Computed values

1. CuV$_2$O$_6$ (space group P$\bar{1}$): PBEsol highest spin moment of any atom 0.562 μB [expt.: ordered moment 0.72 μB (for Cu, assuming one of two possible magnetic structures, extrapolated to 0 K, by neutron diffraction, on a powder)]
2. Nb$_3$TiC$_2$Sn$_2$ (space group P3m1): PET-OMAD-S (machine-learned potential) elastic modulus C$_{44}$ 95.92 GPa, Poisson's ratio (Hill) 0.278, longitudinal sound speed in the polycrystalline material 5.631 km/s, polycrystalline transverse sound velocity 3.122 km/s, θ$_D$^el 417.4 K
3. Lu$_2$O$_2$Cl$_5$ (space group Cmmm): r²SCAN D(E) averaged from about 0.2 eV below to about 0.2 eV above E$_F$ 1.592 states/eV per atom
4. Ti$_2$IrPtNi$_2$Ga$_2$ (space group P$\bar{4}$m2), lattice fixed to that of Ti$_2$IrPtNi$_2$Al$_2$: r²SCAN average nearest-neighbour interatomic distance 2.604 Å, average of the 8 shortest interatomic distances from the Ga site 2.611 Å
5. Ti5Co4Pt (space group P4/mmm): SevenNet-0 (machine-learned potential) E$_{form}$ -0.5 eV/atom
6. HfRuRhIn (space group P$\bar{4}$3m), (111) in-plane biaxial strain of +3%, no out-of-plane cell relaxation: PBEsol elastic strain energy 39.16 meV/atom, average in-plane stress (σ$_{xx}$ + σ$_{yy}$)/2 (tensile > 0) 12.18 GPa
7. GaBrF (space group P$\bar{1}$): G0W0+BSE binding energy E$_b$ of the lowest-energy direct exciton 0.539 eV, photon energy of the first optically allowed exciton resonance 3.909 eV, n$_{BSE}$(589 nm) 2.081
8. Mg$_2$Zn$_5$S$_5$Se$_2$ (space group R3m): PET-OMat-S (machine-learned potential) (remark: without LO-TO splitting) top zone-centre optical mode 370 cm^-1
9. InGeP (space group P3m1): PBEsol B$_0$ 65 GPa
10. Ba2CoZnN2 (space group Pmmm): r²SCAN magnetic moment 0.0 Bohr magnetons per atom
11. Au$_3$TaS$_3$Te (space group R3m): M08-HX theoretical energy gap 3.7 eV
12. MgGa (space group C2/m), +0.8% axial strain in the [001] direction: PBEsol (remark: doubtful) elastic strain energy 0.192 meV/atom
13. K2Sc2O2TeS (space group Pmm2), on the lattice of K2Ga2O2TeS: r²SCAN average nearest-neighbour interatomic distance 2.278 Å, average of the 2 shortest interatomic distances from the Sc site 1.976 Å
14. C$_{10}$H$_{24}$Cu$_2$N$_4$O$_8$ (space group P$\bar{1}$), at a pressure of 4 GPa: TPSS (remark: not the ground state) highest spin moment of any atom 0.000 μB
15. Ru$_{13}$Sn$_3$ (space group Pm$\bar{3}$m): r²SCAN (remark: doubtful) E$_{form}$ 0.3 eV/atom
16. SiI$_4$ (space group I$\bar{4}$3m): rev-vdW-DF2 (remark: doubtful: two programs disagree under rev-vdW-DF2) cell volume per atom 48 A^3/atom [expt.: SiI4 (Pa-3): volume 42.98 Å³/atom (diffraction)]